First-principles data

Within r2SCAN+U, Sn₂FeNaO₆ (Pm) is found to have a maximum magnetic moment on an individual atom of 3.97 μ_B, a magnetisation μ0M of 0.00 T and a min(E_non-FM) − EFM of -78 meV per magnetic atom.

Within DFT-r2SCAN, FeMoN2 (P63/mmc) is found to have a current spin polarization along the optimal direction of 0.0 %, a largest altermagnetic band splitting of 0.28 eV, a mean altermagnetic band splitting of 0.030 eV and an energy of the lowest non-altermagnetic order relative to the lowest altermagnetic order of 9.9 meV per magnetic atom.

Within PBE force theorem, SrVHO2 (P4/mmm) (transition: Néel) is found to have a Curie-Weiss temperature ΘCW from force-theorem exchange parameters of -395 K, a force-theorem magnon bandwidth of 164 meV and a spin-wave velocity (magnetic force theorem) of 38.2 km s⁻¹.

Within r2SCAN+rVV10, rock-salt scandium monoselenide is found to have a net magnetization of 0.00 μ_B/atom.

ScGd₂H₃S₃ (P-62m) was studied in DFT-r2SCAN, where its bulk modulus K equals 98 GPa.

SrNiHf2O6 (C2/m) was studied in r2SCAN+U, where its mean atomic volume equals 15.2 Å^3/atom.

In₂NiY (Cmcm) was studied in DFT-r2SCAN, where its bulk modulus K equals 89 GPa.

PdMn₂CaO₆ (Cmmm) was studied in r2SCAN+U, where its crystallographic density Dx equals 5.47 g cm⁻³ and its decomposition energy ΔEd (compound minus competing phases) equals 31 meV per atom.

Within HSEsol, HfLuRbO₄ (Pbcm) is found to have a mean atomic volume of 17.8 Å^3/atom.

BiCaO₂I (I4mm) was studied in r2SCAN+rVV10, where its net magnetization equals 0.00 μ_B/atom.

Within HSEsol, Sr₂SiSe₄ (P2₁/c) is found to have a computed Eg of 3.28 eV.

TiMn₄S₈ (C2/m) was studied in DFT-PBEsol, where its net magnetization equals 0.00 μ_B/atom.

Within DFT-HSE06, GaZnCuSe₃ (Cc) is found to have a computed direct gap Eg^dir of 1.28 eV.

Within DFT-HSE06, Na₅CuO₅C (Pmm2) is found to have a mean atomic volume of 15.1 Å^3/atom.

Within r2SCAN+U, Fe₂NiLiF₇ (P-1) is found to have a computed direct gap Eg^dir of 3.14 eV.

Within HSEsol, RbBiHf2O6 (R3) is found to have a computed Eg of 4.89 eV.

Within r2SCAN+rVV10, Ga₂PdS₄ (Imma) is found to have a formation energy per atom of -0.57 eV atom⁻¹.

SrBaCs₂F₆ (Fm-3m) was studied in DFT-PBE, where its crystallographic density Dx equals 4.10 g cm⁻³, its decomposition energy ΔEd (compound minus competing phases) equals 32 meV per atom and its cohesive energy per atom equals 4.56 eV atom⁻¹.

LaIrPb (P-62m) was studied in DFT-r2SCAN, where its formation energy per atom equals -0.69 eV atom⁻¹.

Cu₂LiAs₂ (I4/mmm) was studied in r2SCAN+rVV10, where its crystallographic density Dx equals 5.79 g cm⁻³, its decomposition energy ΔEd (compound minus competing phases) equals 25 meV per atom, its cohesive energy per atom equals 3.43 eV atom⁻¹ and its total density of states (TDOS) at EF equals 0.20 per eV per atom.

Within DFT-r2SCAN, LuCoGa (P-62m) is found to have a maximum magnetic moment on an individual atom of 1.02 μ_B, a magnetisation μ0M of 0.00 T and a magnitude of the spin polarisation P at the Fermi energy of 0.0 %.

AgNbF6 (P42/mcm) was studied in DFT-r2SCAN, where its formation energy per atom equals -2.86 eV atom⁻¹.

BiBeCl5 (C2/c) was studied in r2SCAN+rVV10, where its mean atomic volume equals 25.4 Å^3/atom.

Experiment gives Mg2Ca (P63/mmc) a shear modulus of 21.3 GPa (single crystal, Hill average of measured single-crystal elastic constants). Mg₂Ca (P6₃/mmc) was studied in DFT-r2SCAN, where its shear elastic modulus equals 23 GPa and its Young modulus equals 55 GPa.

GaRu₃La₂ (R-3m) was studied in DFT-PBEsol, where its crystallographic density Dx equals 9.82 g cm⁻³ and its total density of states (TDOS) at EF equals 1.18 per eV per atom.

Rh₆Nb₂B (P6₃mc) was studied in DFT-r2SCAN, where its formation energy per atom equals -0.54 eV atom⁻¹.

IrBrF₅ (P-1) was studied in DFT-r2SCAN, where its net magnetization equals 0.00 μ_B/atom.

NaTl2CrCl6 (P-3m1) was studied in r2SCAN+rVV10, where its formation energy per atom equals -1.56 eV atom⁻¹.

AlRbH₂ (Cmcm) was studied in DFT-HSE06, where its net magnetization equals 0.00 μ_B/atom.

VNbS₄ (Pm) was studied in r2SCAN+rVV10, where its maximum magnetic moment on an individual atom equals 1.13 μ_B, its magnetisation μ0M equals 0.00 T and its min(E_non-FM) − EFM equals -12 meV per magnetic atom.

Within DFT-r2SCAN, GaInLi₂S₄ (Pc) is found to have a net magnetization of 0.00 μ_B/atom.

ScOBr (scandium oxybromide) (Pmmn) was studied in an optimally tuned hybrid (PBE-based), where its tuned fraction of short-range exact exchange equals 46.3 % and its spread Ω of the Wannier function used in the optimal tuning equals 1.73 Å².